DFT results

NaAgC2 (P4/mmm) was studied in HSE06, where its theoretical band gap equals 1.9 eV.

MgHgSn₂P₄ (#82) (+1.6% uniaxial strain along [001]) was studied in vdW-DF-cx, where its theoretical band gap equals 0.5 eV.

wolframite-type ScTaO₄ (+2% uniaxial strain along [100], other dimensions held) was studied in r²SCAN+D3(BJ), where its theoretical band gap equals 4.6 eV.

Within r²SCAN0, InGaN₂ (#160) (+1% biaxial strain in the (0001) plane) is found to have a theoretical band gap of 2.1 eV. When In0.5Ga0.5N (alloy, wurtzite, P63mc) is measured, the band gap is 1.75 eV (film, 295 K, optical absorption).

Within r2SCAN, CsNbS2 (P-6m2) is found to have a theoretical band gap of 0.3 eV.

Within PBEsol, BeCdGe₂Bi₄ (#82) (on the lattice of BeCdSn2Bi4) is found to have a theoretical band gap of 0.0 eV.

Within HSE06, t-LaNbO₄ (+3% uniaxial strain along [001], other dimensions held) is found to have a theoretical band gap of 5.8 eV. In experiments on unstrained LaNbO4 (monoclinic fergusonite, C2/c), the band gap is 4.35 eV (powder, UV-vis diffuse reflectance).

ZrTi₂AgN (#123) (+2% uniaxial strain along [110]) was studied in HSE06, where its theoretical band gap equals 0.0 eV.

ZnMg₃S₃Se (#160) was studied in LDA, where its theoretical band gap equals 2.2 eV.

T′-La2CuO4 (I4/mmm) (+1% biaxial strain in the (001) plane) was studied in vdW-DF3-opt1, where its theoretical band gap equals 0.0 eV.

Within HSE06, ZrFeRhGa (#216) (-0.75% biaxial strain in the (001) plane) (remark: doubtful) is found to have a theoretical band gap of 0.8 eV.

Cd4SSe3 (R3m) (+2% biaxial strain in the (0001) plane, other dimensions held) was studied in HSE06, where its theoretical band gap equals 1.5 eV.

Within PBEsol+D3, H (#205) (at 3 GPa) is found to have a theoretical band gap of 7.3 eV. Experiment gives H2 (P63/mmc) at ambient pressure a band gap of 14.5 eV (vacuum-ultraviolet absorption).

Within r2SCAN, Sc₂In₂AlN₅ (#166) (at 1.5 GPa) is found to have a theoretical band gap of 1.8 eV.

Ga₆N₂Sb₃As (#1) was studied in HSE06, where its theoretical band gap equals 0.0 eV.

Ba₂SrWO₆ (#225) (on the lattice of Ba2SrSeO6) was studied in DD-r²SCANH, where its theoretical band gap equals 5.4 eV.

InGaAl₂N₄ (#82) (+3% biaxial strain in the (001) plane) was studied in HSE06, where its theoretical band gap equals 3.1 eV.

NbRhCu4 (F-43m) (at 9 GPa) was studied in r²SCAN+rVV10, where its theoretical band gap equals 0.0 eV.

Within WC, RbBaAs (#129) is found to have a theoretical band gap of 0.6 eV.

ZnTiF6 (R-3) was studied in r²SCAN+D3(BJ), where its theoretical band gap equals 4.6 eV.

Within HSE06, NbMoRuNi (#2) is found to have a theoretical band gap of 0.0 eV.

CoAl₄ (#139) (+2.25% shear strain between [110] and [001]) was studied in HSE06, where its theoretical band gap equals 0.0 eV.

Within PBEsol, Hf₃MoRu₂ (#123) is found to have a theoretical band gap of 0.0 eV.

LaAuCu₂ (#160) was studied in revTPSS, where its theoretical band gap equals 0.0 eV.

Within HSE06, AuCu₄Sb (#216) is found to have a theoretical band gap of 0.0 eV.

Within HSE06, Rh₂CuSn (#139) is found to have a theoretical band gap of 0.0 eV.

Within WC, CaAg₂As₂ (#139) is found to have a theoretical band gap of 0.0 eV.

Within r²SCAN50, TlAlPAs (#9) is found to have a theoretical band gap of 3.2 eV.

Within HSE06, HgCN₂ (#122) is found to have a theoretical band gap of 3.2 eV.

Within HSE06, AlIn₃Sb₄ (#215) is found to have a theoretical band gap of 0.8 eV.

Within SCAN0, In₂Al₂SbAs₃ (#115) (+1.5% uniaxial strain along [001], other dimensions held) is found to have a theoretical band gap of 1.8 eV.

Ba2Sr2SSe3 (Pmmm) was studied in HSE06, where its theoretical band gap equals 3.0 eV.